[PBE+D3] ZnGeN2 (R3m), O substituting for N (next to 3 Ge and 1 Zn), 1 in 14: theoretical widest gap in the density of states around E_F = 0.217 eV, theoretical ε(lowest unoccupied) − ε(highest occupied) = 0.000 eV [experiment: undoped ZnGeN2 (Pna21): band gap 3.2 eV]
[HSE06@PBE] ilmenite-type magnesium metagermanate (R3̄): theoretical widest gap in the density of states around E_F = 5.377 eV, theoretical ε(lowest unoccupied) − ε(highest occupied) = 5.377 eV [experiment: MgGeO3 (Pbca): optical gap 5.68 eV (polycrystal, 295 K, diffuse reflectance)]
[rev-vdW-DF2] (112̄0)-oriented PbCdSeTe surface (R3m), film thickness 4.3 Å: surface energy γ = 0.3 J/m²
[PBE] β-trigermanium tetranitride (P6₃/m), Al dopant on a Ge site (AlGe), 1 in every 12 substituted: a-axis length = 8.170 Å, unit cell dimension c = 3.117 Å, average distance from the impurity site to the 4 nearest atoms = 1.866 Å, change in average atomic volume = 0.268 %
[PBE+D3(BJ)] CdTeMoO₆ (P4̄2₁m), freestanding sheet, 2-layer (remark: doubtful): harmonic average of the effective mass of holes over crystal directions = 2.112 m_e
[PET-OMat-S+D3(BJ) (machine-learned potential)] WMo3S8 (Cm), sheet, 2 layers: cleaving energy = 0.5 J/m²
[MS2] Hf₃ZrO₈ (P4̄2m): V/N = 11 A^3/atom
[PBEsol] (001)-oriented PtCo₂Si₆ surface (Immm), film thickness 22.8 Å: surface energy γ = 2.0 J/m²
[PBEsol] rhombohedral perovskite cesium tribromogermanate, neutral Br interstitial (Brᵢ), 35-atom supercell: maximum host-atom displacement = 1.598 Å
[PBE] CsNaAu2 (P4/mmm), (110) surface, 8.3 Å film: density of states within about 0.2 eV of the Fermi energy = 0.098 states/eV per atom
[EAM (force field)] (110)-oriented NiCu₂Al surface (F4̄3m), film thickness 4.0 Å: surface energy γ = 1.4 J/m²
[HSE06] (112̄0)-oriented In₂GaPAs₂ surface (P3m1), film thickness 4.2 Å: E_vac − E_VBM = 5.7 eV
[PBE] Al₆C₃N₂ (R3̄m), neutral N on the Al site (NAl) (next to 1 C and 3 N), 33-atom supercell: theoretical widest gap in the density of states around E_F = 0.894 eV, theoretical ε(lowest unoccupied) − ε(highest occupied) = 0.894 eV
[LDA] ZrTa2C3 (P-3m1), (11-20) surface, 9.6 Å film: density of states within about 0.2 eV of the Fermi energy = 0.360 states/eV per atom
[PBEsol] NbVC (P21/m), (010) surface, 4.5 Å film: nearest-neighbor distance averaged over all atoms = 2.020 Å, distance between the top and bottom atomic planes of the slab = 2.948 Å, shortest interatomic distance = 1.994 Å
[PBE] PtPdTe₂Se₂ (Pm), P dopant on a Te site (PTe) (next to 2 Pd and 1 Pt), 1 in every 8 substituted: density of states within about 0.4 eV of the Fermi energy = 0.361 states/eV per atom
[PBE+D3(BJ)] hexagonal gallium monotelluride, Zn dopant on a Ga site (ZnGa), 1 in every 16 substituted: density of states within about 0.4 eV of the Fermi energy = 0.097 states/eV per atom
[PBE+D3(BJ)] Mo₄S₅Se₃ (P3m1), neutral vacant S site (VS) (site 5 of 5), 36-atom supercell: average outward relaxation of the first-neighbor shell around the defect = 0.003 Å, maximum host-atom displacement = 0.083 Å
[PBE] K₂WBr₃Cl₃ (Fmm2) (remark: doubtful: the cell and its end members may not have kept one structure): enthalpy of mixing ΔH_mix from the Fm3̄m end members K₂WCl₆ and K₂WBr₆ = 2.608 meV per atom
[PET-OMat-S (machine-learned potential)] HfZrWMo₃ (R3m), Fe dopant on a Mo site (FeMo), 1 in every 12 substituted: substitutional energy = 0.1 eV
[PET-OMat-S (machine-learned potential)] GaAl2N3 (Cmc21), neutral Ga-on-N antisite (next to 1 Al and 3 Ga), 24-atom cell, from the pure elements: E_f = 8.0 eV
[PBEsol] La3Ag3AuSn4 (Cm): formation energy = -0.7 eV atom⁻¹
[HSE06+D3(BJ)] (001)-oriented aluminium nitride surface (Fm3̄m), film thickness 16.2 Å: theoretical minimum direct energy gap = 4.321 eV [experiment: AlN (F-43m): smallest direct gap 5.93 eV (film, spectroscopic ellipsometry)]
[r²SCAN] HfTiGeSi₃ (C2): density of states within about 0.4 eV of the Fermi energy = 0.317 states/eV per atom
[SCAN] Cd₂SeS (P4̄m2): enthalpy of mixing ΔH_mix from the F4̄3m end members CdS and CdSe = 6.410 meV per atom
[r2SCAN+SOC] (100)-oriented SnGe surface (Fmmm), film thickness 8.2 Å (remark: doubtful): density of states within about 0.2 eV of the Fermi energy = 0.419 states/eV per atom
[PBE] (110)-oriented RuAl₂ surface (I4/mmm), film thickness 13.4 Å: work function = 4.4 eV
[PBEsol] Bi₄SeS₃I₄ (Pm) (remark: doubtful): harmonic average of the effective mass of holes over crystal directions = 1.533 m_e
[AM05] tetragonal lead(II) titanate, at a (001) biaxial strain of +2%: theoretical widest gap in the density of states around E_F = 1.668 eV, theoretical ε(lowest unoccupied) − ε(highest occupied) = 1.668 eV
[LDA] 3R-MoSSe, freestanding sheet, 3-layer (remark: doubtful): electron affinity = 5.6 eV
[Stillinger-Weber (force field)] Zn2SeTe (Pmn21) (remark: without LO-TO splitting): highest Γ-point phonon frequency = 320 cm^-1
[PBE] TiSiC2 (P3m1), N substituting for C (site 6 of 6), 1 in 18 (remark: doubtful: it includes the strain energy of another functional's geometry): substitutional energy = -2.4 eV